Simulation summary

Formula; Space group; Theory; Remark; E_f [eV/atom]; lab value
NbLaPb₂S₅O; #25; PBEsol; -; -1.10; -
GeTiO₄; #149; PBEsol; -; -2.36; -
ScIn2AlN4; P2/m; MACE-MPA-0 (machine-learned potential); -; -0.57; -
ordered Si₁.₅Ge₀.₅C; #20; PET-OMAD-S (machine-learned potential); -; 0.13; -
intermetallic LiPd; #187; r2SCAN; doubtful: it includes the strain energy of another functional's geometry; -0.42; -
delta′-Ti2N; I41/amd; BLYP; doubtful: it includes the strain energy of another functional's geometry; -1.25; Ti2N (P42/mnm): formation enthalpy = -397.4 kJ/mol, or -1.373 eV/atom (handbook value quoted as experimental)
bismuth lead phosphide (BiPbP₁₂); #2; PBE+D3(BJ); doubtful: it includes the strain energy of another functional's geometry; 0.13; -
NaBi; P4/mmm; PBEsol; -; -0.31; formation enthalpy = -63.5 kJ/mol (powder)